Within HSE, the (010) surface of Ge2STe in Cm (10.0 Å film) is found to have a calculated energy band gap of 0.89 eV.
Within PBE+D3(BJ), tetragonal CsAuI3 in I4/mmm is found to have a calculated energy band gap of 0.70 eV. Experimentally, CsAuI3 (I4/mmm) has a band gap of 1.06 eV (powder, optical absorption edge).
rock-salt InAs(001) surface in Fm-3m, No. 225 (17.3 Å film) was studied in DFT-LDA, where its calculated energy band gap equals 0.00 eV. In experiments on bulk InAs (F-43m), the band gap is 0.36 eV.
rhombohedral ordered Cd₀.₄Zn₀.₆S₀.₈Te₀.₂(11-20) surface in R3m, No. 160 (4.1 Å film) was studied in GGA-PBE, where its calculated energy band gap equals 2.50 eV.